We ran rigid-ion Morse (force field) on BaSrTi2O6 [I4mm] (remark: doubtful) and found that its V/N is 12.5 Å³ per atom.

We ran PBEsol on zinc-blende GaN [F-43m] and found that its V/N is 11.4 Å³ per atom. As measured, GaN (P63mc) has a volume of 11.52 Å³/atom (diffraction).

We ran rev-vdW-DF2 on alpha-SnSe [Pnma] and found that its V/N is 27.4 Å³ per atom. Experimentally, SnSe (Fm-3m) has a volume of 27.27 Å³/atom (diffraction).

When GaAl4P4As [#8] is calculated with PBE, the V/N is 21.4 Å³ per atom.

We ran AM05 on Sn4Ge10SiC [Pm] and found that its V/N is 24.3 Å³ per atom.

When ordered Cd0.5Hg0.5Te [#8] is calculated with Stillinger-Weber (force field), the V/N is 33.8 Å³ per atom.

When fluorite-type PtAl2 [Fm-3m] is calculated with EAM (force field), the V/N is 16.9 Å³ per atom. Measurements on it find a volume of 17.20 Å³/atom (diffraction).

We ran PBE on Li2GaAlO4 [C2221] and found that its V/N is 11.2 Å³ per atom.

We ran MACE-MPA-0 (machine-learned potential) on Sr2HfZrS2O4 [#87] and found that its V/N is 17.1 Å³ per atom.

We ran Stillinger-Weber (force field) on zinc-blende CdTe [F-43m] and found that its V/N is 34.4 Å³ per atom. As measured, it has a volume of 34.01 Å³/atom (diffraction).

We ran PBEsol on CdMgZn2O4 [#38] and found that its V/N is 13.5 Å³ per atom.

When PtGe2 (platinum digermanide) [#58] is calculated with PBEsol, the V/N is 17.5 Å³ per atom. Experimentally, PtGe2 (Pnnm) has a volume of 17.39 Å³/atom (diffraction).

When rock-salt scandium nitride is calculated with WC, the V/N is 11.2 Å³ per atom. Measurements on ScN (Fm-3m) find a volume of 10.94 Å³/atom (diffraction).

We ran PBEsol on In4Sb3P [P-43m] and found that its V/N is 32.2 Å³ per atom.

We ran AM05 on Al10As2Sb3P5 [#6] and found that its V/N is 23.4 Å³ per atom.

When beta′-MgAg is calculated with r2SCAN, the V/N is 18.1 Å³ per atom. As measured, it has a volume of 18.16 Å³/atom (diffraction).